Simulation summary

Within PET-OMat-S (machine-learned potential), HfIrSi<sub>2</sub> (Pmma, No. 51) is found to have a shear modulus (Hill average) of 61.26 GPa, a Young's modulus (Hill average) of 162.2 GPa, a Poisson's ratio (Hill average) of 0.324, a longitudinal speed of sound in a polycrystal of 4.609 km/s, a transverse speed of sound in a polycrystal of 2.352 km/s and an elastic Debye temperature of 311.3 K. Within PET-OMat-S (machine-learned potential), B2 MgAu (Pm-3m) (-3% biaxial strain in the (111) plane) is found to have an energy relative to the unstrained cell of 17.32 meV/atom and a mean in-plane stress, positive in tension of -5.308 GPa. N<sub>5</sub>Sc<sub>3</sub>Y<sub>2</sub> (I4/mmm, No. 139) was studied in r²SCAN (remark: doubtful: it includes the strain energy of another functional's geometry), where its formation energy equals -2.08 eV per atom. Within PET-MAD-S 1.6 (machine-learned potential), ordered W<sub>0.5</sub>Mo<sub>0.5</sub>N (P3m1, No. 156) (under an applied pressure of 2 GPa) is found to have a volume of 10.0 Å³ per atom. Ga2Al3Sb5 (Imm2) was studied in PBEsol, where its hole mass (harmonic mean over directions) equals 0.115 m_e. Within rSCAN, As<sub>3</sub>GaIn<sub>2</sub> (I-4m2, No. 119) (+2.4% biaxial strain parallel to (001)) is found to have a volume of 27.1 Å³ per atom. Within MACE-MPA-0 (machine-learned potential), ScZnInO4 (R3m) (+2.25% biaxial strain in the (11-20) plane) is found to have an energy relative to the unstrained cell of 8.092 meV/atom and a mean in-plane stress, positive in tension of 4.404 GPa. cubic O<sub>3</sub>Re (-1% uniaxial deformation along [001]) was studied in r²SCAN (remark: doubtful), where its density of states within about 0.2 eV of the Fermi level equals 0.215 states/eV per atom. ceria (CeO2) (Fm-3m) (-0.5% biaxial strain in the (001) plane) was studied in PBEsol, where its energy relative to the unstrained cell equals 0.993 meV/atom and its mean in-plane stress, positive in tension equals -2.030 GPa. Within PBE+D3(BJ), Ga4TeSeS2 (P3m1) (remark: doubtful; without LO-TO splitting) is found to have a highest zone-center phonon frequency of 324 cm⁻¹. greenockite (CdS) (-1% biaxial strain parallel to (0001)) was studied in GLLB-SC, where its calculated band gap equals 2.44 eV. In experiments on unstrained CdS (P63mc), the band gap is 2.4 eV (295 K). HfPtS<sub>4</sub> (P2/m, No. 10) (-4.5% uniaxial deformation along [001]) was studied in LDA (VWN), where its calculated smallest direct gap equals 0.726 eV. Within PBE+U, LiNiO<sub>4</sub>Sb (Imma, No. 74) is found to have a volume of 11.5 Å³ per atom. Be<sub>2</sub>Li<sub>2</sub>SSi (P4mm, No. 99) was studied in RPBE, where its hole mass (harmonic mean over directions) equals 0.527 m_e. O<sub>4</sub>RuV (Cmmm, No. 65) (-1% biaxial strain parallel to (001)) was studied in PBEsol, where its volume equals 9.8 Å³ per atom. Within MACE-MPA-0 (machine-learned potential), AgLiO<sub>6</sub>Ta<sub>2</sub> (R3, No. 146) is found to have a shear modulus (Hill average) of 64.77 GPa, a Young's modulus (Hill average) of 163.0 GPa, an elastic constant C11 of 208.7 GPa, an elastic constant C12 of 61.08 GPa, an elastic constant C13 of 68.94 GPa and an elastic constant C33 of 197.0 GPa. A sheet of SSeSn was studied in PBE+rVV10L, where its lowest optical phonon at the zone centre (negative if imaginary) equals 131.2 cm⁻¹. Al3B4N7 (Cm) (at 6 GPa) was studied in LDA, where its mean electron effective mass equals 0.56 electron masses. C<sub>2</sub>In<sub>2</sub>Ti<sub>3</sub>Zr<sub>3</sub> (Pmmm, No. 47) was studied in SevenNet-l3i5 (machine-learned potential), where its shear modulus (Hill average) equals 55.74 GPa, its Young's modulus (Hill average) equals 147.5 GPa and its energy relative to the P-4m2 order equals -26.97 meV/atom. ScSr2TaO6 (Pmm2) (+1.5% uniaxial strain along [100]) was studied in PBE, where its volume equals 13.8 Å³ per atom. CoMo<sub>3</sub>Ru<sub>3</sub> (R3m, No. 160) (-1.5% biaxial strain parallel to (0001)) was studied in PBEsol, where its lattice constant a equals 2.659 Å, its lattice constant c equals 46.45 Å, its density equals 11.38 g/cm³, its mean distance to the nearest neighbour equals 2.642 Å, its shortest distance from Mo to its first shell of neighbours equals 2.618 Å and its longest distance from Mo to its first shell of neighbours equals 2.745 Å. Within rev-vdW-DF2, SeTeW (P6<sub>3</sub>mc, No. 186) is found to have a calculated smallest direct gap of 1.309 eV. InAlAs2 (P3m1) was studied in HSE06@PBE, where its calculated smallest direct gap equals 1.186 eV. Within RPBE, a sheet of SbTe<sub>4</sub>V is found to have a density of states within about 0.2 eV of the Fermi level of 0.491 states/eV per atom, a spin polarisation near the Fermi level of 28.30 % and a largest spin moment on one atom of 1.343 μB. Within PBEsol, LaFeSc2O6 (I-42m) (remark: not the ground state) is found to have a formation energy of -2.74 eV per atom. Within HSE06@PBE, ordered In<sub>0.5</sub>Al<sub>0.5</sub>N (P-4m2, No. 115) is found to have a calculated band gap of 2.07 eV. As measured, In0.5Al0.5N (alloy, wurtzite, P63mc) has an optical gap of 2.56 eV (film, sputtered on sapphire, degenerate n-type 10^20-10^21 cm-3, Burstein-Moss shifted). Within EAM (force field), Co<sub>2</sub>CuNi (Cm, No. 8) (remark: without LO-TO splitting) is found to have a highest zone-center phonon frequency of 311 cm⁻¹. rock-salt PbSe (Fm-3m) was studied in PET-OMat-S (machine-learned potential), where its volume equals 30.0 Å³ per atom. Experiment gives it a volume of 28.67 Å³/atom (298 K, diffraction). zinc-blende AlP (F-43m) (+2.25% shear strain between [110] and [001]) was studied in LDA, where its mean distance to the nearest neighbour equals 2.344 Å, its shortest distance from P to its first shell of neighbours equals 2.344 Å and its longest distance from P to its first shell of neighbours equals 2.363 Å. Within PBE+D3(BJ), S<sub>2</sub>Te<sub>2</sub>VW (P3m1, No. 156) is found to have a net magnetic moment of 0.12 μB per atom. GeO<sub>2</sub>Zn (P4/nmm, No. 129) was studied in MACE-MPA-0 (machine-learned potential) (remark: doubtful: it includes the strain energy of another functional's geometry), where its formation energy equals -1.20 eV per atom. Nb<sub>2</sub>S<sub>5</sub>Se<sub>2</sub>TeW<sub>2</sub> (Pm, No. 6) was studied in GFN1-xTB (tight binding) (remark: doubtful: it relaxed to a cell whose proportions differ from the given one's by over 8%), where its calculated band gap equals 0.00 eV.